formula	symmetry	case	theory	remark	highest phonon wavenumber at q = 0 (without LO–TO splitting) [1/cm]	experimental value
Cd6S2Se3Te	P3m1, no. 156	-	PET-OMAD-S+D3(BJ) (machine-learned potential)	without LO-TO splitting	295	-
wurtzite InN	P63mc	-0.75% biaxial strain in the (0001) plane	GFN1-xTB (tight binding)	without LO-TO splitting	436	InN (F-43m): highest zone-centre phonon = 457 cm⁻¹ (film, Raman scattering)
ordered Ga0.5Al1.5O3	R3, no. 146	-	DFT (PBEsol)	without LO-TO splitting	718	-
Ca2SbPO6	Fm-3m, no. 225	at a pressure of 8 GPa	MACE-MPA-0 (machine-learned potential)	without LO-TO splitting	861	-
ordered Hf0.5Ti0.5O2	I-4m2, no. 119	+0.75% biaxial strain parallel to (001)	PET-MAD-S 1.6 (machine-learned potential)	without LO-TO splitting	658	-
Mn-Co-Ni compound Mn2CoNi	P4/mmm, no. 123	-	MACE-MPA-0 (machine-learned potential)	without LO-TO splitting	264	-
α-trisilicon tetranitride	-	-1.6% biaxial strain parallel to (0001)	DFT (PBEsol)	without LO-TO splitting	1038	unstrained Si3N4 (P31c): highest zone-centre phonon = 1034 cm⁻¹ (powder, Raman spectroscopy at room temperature)
SbAlAs2	P3m1	-	PET-OMat-S (machine-learned potential)	without LO-TO splitting	237	-
PdPtSi2 (palladium platinum silicide)	P2_1/m, no. 11	-	PET-OMat-S (machine-learned potential)	without LO-TO splitting	386	-
rock-salt NaF	Fm-3m	+1% biaxial strain in the (111) plane	DFT (PBE)	without LO-TO splitting	222	unstrained NaF (Fm-3m): highest zone-centre phonon = 250.5 cm⁻¹
B2 ScAl	Pm-3m, no. 221	-	DFT (r2SCAN)	without LO-TO splitting	294	-
YPbPS	P4/mmm, no. 123	-1.5% biaxial strain parallel to (001)	MACE-MPA-0 (machine-learned potential)	without LO-TO splitting	197	-